| crystal | space group | theory | result | expt. |
|---|---|---|---|---|
| Rb4Ta2S11 | Pca21, No. 29 | r2SCAN+rVV10 | mean Bader basin volume (Rb) 27.7 Å³; mean Bader basin volume (Ta) 11.9 Å³; mean Bader basin volume (S) 29.7 Å³ | - |
| KLi2PaBr8 | C2/m, No. 12 | DFT-HSE06 | calculated least direct gap 2.60 eV; calculated band gap with spin-orbit coupling 2.39 eV; calculated least direct gap with spin-orbit coupling 2.42 eV | - |
| C14H20BClFeOSn | P-1, No. 2 | r2SCAN+rVV10 | electron density of states mass 7.3 m_e; effective density of conduction states at 300 K 5e+20 per cm³; distance to the next conduction band 0.00 eV; hole density of states mass 30 m_e; effective density of valence states at 300 K 4.1e+21 per cm³; distance to the next valence band 0.00 eV | - |
| MgWO4 | C2/c, No. 15 | r2SCAN+rVV10 | nearest neighbours (W–O) 1.75 Å; nearest neighbours (Mg–O) 2.02 Å | - |
| Y3ScC2Te2 | P3m1, No. 156 | DFT-r2SCAN | mean interband ε2 from 800 to 2500 nm 4.9 | - |
| SrZnB2O5 | C2, No. 5 | r2SCAN shifted to the HSE06 gap | refractive index at long wavelengths 1.66; electronic permittivity 2.77; refractive index at 589 nm 1.68; birefringence at long wavelengths 0.072; birefringence at 589 nm 0.075; Abbe number 65 | - |
| RbAgZrTe2S | P21/m, No. 11 | r2SCAN+rVV10 shifted to the HSE06 gap | calculated onset above band gap 0.32 eV; onset of direct absorption at 10 per μm 1.92 eV; direct absorption at 589 nm 13 per μm; efficiency of an ideal solar cell 0.5 μm thick by direct absorption 11.8 % | - |
| NiPd2Se6 | C2/m, No. 12 | r2SCAN+rVV10 | wavelength (dip in reflectance) 700 nm; reflectance (dip in reflectance) 52 % | - |
| YVO3 | Imma | r2SCAN+U | volume 11.4 Å³/atom | YVO3 (Pnma): volume = 11.14 Å³/atom (diffraction) |
| CmAg5 | F-43m | DFT-r2SCAN | colour CIELAB (L*) 83; colour CIELAB (a*) 0.00; colour CIELAB (b*) 8; colour CIELAB (C*) 8 | - |
| Y2MoAl3 | R-3m, No. 166 | DFT-r2SCAN | log moment slope with log volume 5.32; hydrostatic bulk modulus 95.1 GPa | - |
| Ag2NiGaF8 | P2/m, No. 10 | DFT-HSE06 | sizes of the largest moments within atomic spheres (Ni) 1.77 μB; sizes of the largest moments within atomic spheres (Ag) 0.33 μB; sizes of the largest moments within atomic spheres (F) 0.14 μB | - |